Compound	Space group	System	Method	Remark	Result	observed
akimotoite (MgSiO$_{3}$)	R-3	-4.5% uniaxial strain along [1-100]	LDA	-	computed minimum direct energy gap 6.373 eV	unstrained MgSiO3 (enstatite, Pbca): band gap = 8.8 eV (300 K, normal-incidence specular reflectance)
trigonal Al$_{2}$GaP$_{3}$	P3m1	-	MGGAC	-	computed minimum direct energy gap 3.094 eV	-
hexagonal CuCsSe	P6$_{3}$/mmc	on the lattice of TlCuSe	PET-OMAD-S (machine-learned potential)	-	Voigt–Reuss–Hill shear modulus 39.18 GPa; Hill-averaged Young's modulus 100.7 GPa; c$_{11}$ 137.2 GPa; c$_{12}$ 53.66 GPa; c$_{13}$ 52.41 GPa; c$_{33}$ 114.6 GPa	-
tetragonal AlOs$_{8}$	I4/mmm	-	r2SCAN	-	E$_{form}$ 0.49 eV/atom	-
tetragonal Ni$_{3}$B$_{2}$	P4/mbm	at 6 GPa	PBEsol	-	electronic density of states near the Fermi level (within about 0.2 eV) 0.631 states/eV per atom	-
orthorhombic Sn$_{4}$CoRuCa$_{2}$	Amm2	+1% biaxial strain in the (001) plane	r2SCAN	-	electronic density of states near the Fermi level (within about 0.2 eV) 0.486 states/eV per atom; E$_{strained}$ − E$_{unstrained}$ 2.396 meV atom⁻¹; average in-plane stress (tensile positive) 1.729 GPa	-
orthorhombic MoW$_{3}$Si$_{8}$	Cmmm	+3.6% biaxial strain in the (010) plane	r2SCAN	-	longest Si bond length in the first coordination shell 2.700 angstrom; ε$_{zz}$ (z normal to the (010) plane) -1.042 %	-
quaternary Heusler CrFeCoGe	F-43m	-	WC	-	net magnetic moment μ 0.75 μ_B/atom	saturation moment per atom = 0.75 μB (polycrystal, 5 K, M(H) in a PPMS)
monoclinic Mg$_{2}$B$_{3}$	C2/m	-	rSCAN	doubtful: the cell's symmetry or starting geometry may have kept it from a lower structure	E$_{form}$ 0.55 eV/atom	-
orthorhombic Ga$_{2}$BPAs$_{2}$	Imm2	+3% biaxial strain in the (001) plane	HSE06	-	unit-cell edge length a 3.798 angstrom; b-axis length 11.58 angstrom; c-axis lattice parameter 5.253 angstrom; density 4.760 g cm⁻³; ⟨d$_{NN}$⟩ 2.207 angstrom; shortest B nearest-neighbour distance 2.102 angstrom	-
rhombohedral InCd$_{2}$SbO$_{6}$	R3	-	SevenNet-0+D3(BJ) (machine-learned potential)	-	lowest ω$_{opt}$(Γ) (< 0 if imaginary) 88.59 cm^-1	-
tetragonal Cr$_{2}$AgScO$_{8}$	I-4m2	at 4 GPa	HSE06	-	unit-cell edge length a 6.935 angstrom; c-axis lattice parameter 6.026 angstrom; density 4.410 g cm⁻³; ⟨d$_{NN}$⟩ 1.732 angstrom; shortest Cr nearest-neighbour distance 1.631 angstrom; longest Cr bond length in the first coordination shell 1.633 angstrom	-
tetragonal RuW$_{2}$	I4/mmm	-	PBEsol	doubtful: two programs disagree under PBEsol	reflectivity at 589 nm 54.64 %; extinction coefficient κ (λ = 589 nm) 3.191; extinction coefficient κ (λ = 193 nm) 2.886	-
tetragonal Al$_{3}$Zr$_{5}$	I4/mcm	-2.25% uniaxial strain along [001]	MACE-MPA-0 (machine-learned potential)	-	V/N 20.3 Å^3/atom	-
rhombohedral AuScTe$_{2}$	R-3m	-	PBEsol	-	computed E$_{gap}$ 0.00 eV	-
Ba4Au2O	P21/m	-	MACE-MPA-0 (machine-learned potential)	-	E$_{form}$ -1.15 eV/atom	-